When PdNi3Si4 [Pm] (+2.25% biaxial strain in the (100) plane, other dimensions held) is calculated with DFT-PBE, the density of electronic states g(E) within roughly 0.2 eV on either side of the Fermi level is 0.316 states/eV per atom, the strain energy Es is 13.75 meV per atom and the mean in-plane stress σ∥ (positive = tensile) is 7.229 GPa.
We ran GLLB-SC on H2O [P42nm] (+3.6% uniaxial strain along [001]) and found that its calculated energy band gap is 9.74 eV. Experimentally, unstrained H2O (ice, P63/mmc) has an optical gap of 7.4 eV (ultraviolet absorption edge).
We ran MACE-MPA-0 (machine-learned potential) on Ni4PtSi3 [R3] and found that its lowest optical phonon frequency at Γ (imaginary shown as negative) is 57.96 cm⁻¹.
We ran DFT (LDA) on AgInHf2O6 [P4/mmm] (remark: doubtful: it includes the strain energy of another functional's geometry) and found that its formation energy per atom is -2.43 eV per atom.
When a 2D form of PtZrTiS6 (+0.75% biaxial strain in its plane) is calculated with GFN1-xTB (tight binding), the directionally averaged hole effective mass (harmonic mean) is 0.700 m0, the strain energy Es is 0.819 meV per atom and the average in-plane stress (tensile positive) is 0.475 N/m.
When InAl2 [I4/mmm] is calculated with DFT-PBE, the volume per atom is 20.2 Å^3/atom.
We ran DFT-r2SCAN on zinc blende ZnS (+1% biaxial strain in the (111) plane) and found that its strain energy Es is 1.762 meV per atom and its mean in-plane stress σ∥ (positive = tensile) is 1.557 GPa.
When Al4PAs3 [P-43m] (+2% uniaxial strain along [001], other dimensions held) is calculated with DFT-PBEsol (remark: doubtful), the average high-frequency dielectric constant is 9.338 and the long-wavelength index of refraction (isotropic average) is 3.056.
We ran MACE-MPA-0 (machine-learned potential) on ZrSiO [P4/nmm] and found that its Voigt–Reuss–Hill shear modulus is 111.3 GPa, its E_VRH is 284.1 GPa, its elastic tensor component C11 is 333.5 GPa, its elastic tensor component C12 is 178.4 GPa, its elastic tensor component C13 is 113.8 GPa and its elastic tensor component C33 is 429.3 GPa.
When Bi2AlFeO6 [R3] is calculated with DFT-r2SCAN, the largest local spin magnetic moment μ_spin is 4.096 Bohr magnetons.
When PbPTe3 [P21/c] is calculated with DFT-PBEsol, the formation energy per atom is -0.08 eV per atom.
When WMoTe4 [P-3m1] is calculated with GLLB-SC, the directionally averaged hole effective mass (harmonic mean) is 0.541 m0.
When Pt [Fm-3m] is calculated with DFT-PBE, the volume per atom is 15.6 Å^3/atom. Measurements on it find a volume of 15.09 Å³/atom (diffraction).
When In5S5Cl [P21/m] (+2.25% biaxial strain in the (001) plane) is calculated with DFT-PBE, the largest S–ligand distance in the first coordination shell is 2.756 Å and the lattice strain perpendicular to the (001) planes is -2.603 %.
When NbPtSe4 [P2/m] is calculated with PBE+D3(BJ), the volume per atom is 21.4 Å^3/atom.
When MgFe3Hg3O8 [C2/m] is calculated with PBE+U, the magnetization M is 0.32 μB per atom.
We ran DFT (LDA) on AuLiGa [F-43m] (on the lattice of AuZnGa) and found that its elastic tensor component C44 is 1.43 GPa, its ν (Hill average) is 0.486, its longitudinal wave velocity of the polycrystalline aggregate is 2.960 km/s, its S-wave velocity of the polycrystalline material is 0.487 km/s and its θD from elastic constants is 63.49 K.
We ran SevenNet-l3i5 (machine-learned potential) on Pb2NbZrO6 [P4/mmm] and found that its formation energy per atom is -2.15 eV per atom.
When β-tridymite SiO2 [P63/mmc] is calculated with AM05 (remark: doubtful), the directionally averaged hole effective mass (harmonic mean) is 1.416 m0.
When TaNbC2 [P-6] (-2.4% biaxial strain in the (0001) plane, other dimensions held) is calculated with DFT (LDA), the calculated energy band gap is 0.00 eV.
When Ce3SnO8 [C2/m] is calculated with HSE03, the calculated lowest direct bandgap is 3.161 eV.
When TiGe [F-43m] (on the lattice of SnGe) is calculated with DFT-HSE06, the calculated energy band gap is 0.85 eV.
When CaPb3 [Pm-3m] is calculated with DFT-PBE, the lattice parameter along the a axis is 4.966 Å, the calculated density is 8.970 g cm⁻³ and the average distance from each atom to its closest neighbor is 3.512 Å. Measurements on it find a = 4.89 Å (L1_2).
When CoNi2Cu [R3m] (+2.4% uniaxial strain along [11-20], other dimensions held) is calculated with DFT-PBE, the density of electronic states g(E) within roughly 0.2 eV on either side of the Fermi level is 1.132 states/eV per atom, the mean Fermi speed is 2.747 10⁵ m/s, the spin polarization near EF is -67.54 %, the largest local spin magnetic moment μ_spin is 1.690 Bohr magnetons, the strain energy Es is 6.208 meV per atom and the tension-positive uniaxial stress is 7.014 GPa.
We ran PBEsol+D3 on Cd5Se2Te3 [R3m] (+1.12% shear strain between [1-100] and [11-20]) and found that its strain energy Es is 0.165 meV per atom and its τ is 0.162 GPa.
We ran PBE+U on cubic nickel(II) oxide (+2.4% biaxial strain in the (001) plane) (remark: not the ground state; doubtful) and found that its largest local spin magnetic moment μ_spin is 1.809 Bohr magnetons. As measured, unstrained NiO (Fm-3m) has an ordered moment of 1.77 μB (for Ni).
When copper aluminium diselenide [R-3m] is calculated with DFT-PBEsol, the electron effective mass is 0.34 m0.
We ran MACE-MPA-0 (machine-learned potential) on hexagonal gallium(III) phosphide (-1.6% uniaxial strain along [0001]) and found that its strain energy Es is 2.891 meV per atom and its tension-positive uniaxial stress is -2.760 GPa.
We ran DFT-r2SCAN on PtCu2Al3 [P4/mmm] (+2.25% shear strain between [001] and [100]) and found that its density of electronic states g(E) within roughly 0.2 eV on either side of the Fermi level is 0.249 states/eV per atom, its strain energy Es is 2.157 meV per atom and its τ is 2.284 GPa.
When CdI2-type nickel dioxide (+1% biaxial strain in the (0001) plane, other dimensions held) is calculated with PBE0, the calculated lowest direct bandgap is 3.061 eV.
We ran DFT-PBE on a sheet of ReMoS4 and found that its ionization energy is 4.69 eV.
We ran DFT-PBEsol on YTlS2 [P63/mmc] and found that its lowest optical phonon frequency at Γ (imaginary shown as negative) is 35.90 cm⁻¹, its average high-frequency dielectric constant is 7.640, its long-wavelength index of refraction (isotropic average) is 2.764 and its optical birefringence (extraordinary minus ordinary) is 0.138.